AuCuSn2 (P-3m1), +1.5% biaxial strain in the (0001) plane by DFT-PBEsol => volume 20.8 Å³ per atom
BaBi2HfO6 (R32) by DFT-PBE => volume 17.7 Å³ per atom
TiNbGe2 (R-3m) by SevenNet-l3i5 (machine-learned potential) => volume 17.7 Å³ per atom
Ti5CN4 (I4/m), -0.8% biaxial strain in the (001) plane by DFT-PBEsol => volume 9.3 Å³ per atom
LiPdGa2 (P4/mmm), P4/mmm order with 33% unlike pairs by SevenNet-l3i5 (machine-learned potential) => volume 15.3 Å³ per atom; vs expt.: LiPdGa2 (Fm-3m): volume = 13.87 Å³/atom (diffraction)
MoNiSi2 (P4/mmm) by MACE-MPA-0 (machine-learned potential) => volume 12.6 Å³ per atom
KAlRu2O6 (Imm2) by MACE-MPA-0 (machine-learned potential) => volume 11.1 Å³ per atom
α-zirconium nitride bromide by DFT (LDA) => volume 20.5 Å³ per atom; vs expt.: volume = 21.37 Å³/atom (diffraction)
YHfFe2Co2 (Imm2) by MACE-MPA-0 (machine-learned potential) => volume 14.9 Å³ per atom
Y2O2Se (P-3m1), -1% uniaxial strain along [0001] by DFT-PBE => volume 17.4 Å³ per atom
HfZrMo2N4 (C2) by DFT-PBEsol => volume 10.6 Å³ per atom
InAlAsSb (Pmm2) by DFT-PBEsol => volume 28.5 Å³ per atom
Mn2CoPt (P4/mmm) by TPSS => volume 13.1 Å³ per atom
ordered W0.75Mo0.25O3 (I4mm) by PET-OMat-S (machine-learned potential) => volume 14.3 Å³ per atom
AlH3 (Pnnm), +2% uniaxial strain along [100] by DFT-PBEsol => volume 9.6 Å³ per atom; vs expt.: unstrained AlH3 (Pnnm): volume = 9.52 Å³/atom (293 K, diffraction)
MgFeO2 (R-3m) by DFT-PBE => volume 9.7 Å³ per atom